{"compound": "tetragonal K₂HgSiSe₄", "space_group": "I-42m, No. 121", "system": "in the K₂HgGeSe₄ lattice", "method": "r²SCAN", "elastic Debye temperature [K]": 174.9}
{"compound": "B19 VPt", "space_group": "Pmma, No. 51", "system": "at p = 10 GPa", "method": "r²SCAN", "volume [Å³ per atom]": 14, "expt.": "VPt (P4/mmm) at ambient pressure: volume 14.08 Å³/atom (diffraction)"}
{"compound": "Co6HfZrTiSi6", "space_group": "Fmm2", "method": "PBEsol", "volume [Å³ per atom]": 13}
{"compound": "orthorhombic MnGa₂SbO₈", "space_group": "Cmmm, No. 65", "method": "r²SCAN", "volume [Å³ per atom]": 10}